First-principles data

crystal; symmetry; experiment; method; remark; cell volume per atom [Å³/atom]
Ni₃Pt; C2/c; -; PBE; -; 12.2
O₂Ti; P6₂22; O2Ti (P42/mnm): volume 10.40 Å³/atom (diffraction); PBEsol; -; 19.7
ordered Ta₀.₅Nb₀.₅P; Pc; -; PBEsol; -; 15.5
Ge7C; P-43m; -; PET-OMat-S (machine-learned potential); -; 20.5
Au₃K₂; Immm; volume 27.04 Å³/atom (diffraction); PET-OMAD-S (machine-learned potential); -; 26.3
ordered Si₀.₅Ge₀.₂₅Sn₀.₂₅; P3m1; -; PET-OMat-S (machine-learned potential); -; 24.9
BiFeLaO₆Sc; R3; -; PBEsol; not the ground state; 12.8
Na3MnCAsO7; P21/m; -; r2SCAN; -; 12.3
KCl; Pm-3m; KCl (Fm-3m): volume 30.94 Å³/atom (diffraction); PET-OMat-S+D3(BJ) (machine-learned potential); -; 26.5
CaCuP; P6₃/mmc; -; SevenNet-l3i5 (machine-learned potential); -; 18.6
ordered Zr₀.₅Ti₀.₅O₂; P2₁; -; PBE; -; 11.0
NbO₄Y; P2/c; NbO4Y (C2/c): volume 12.36 Å³/atom (diffraction); MACE-MPA-0+D3(BJ) (machine-learned potential); -; 12.5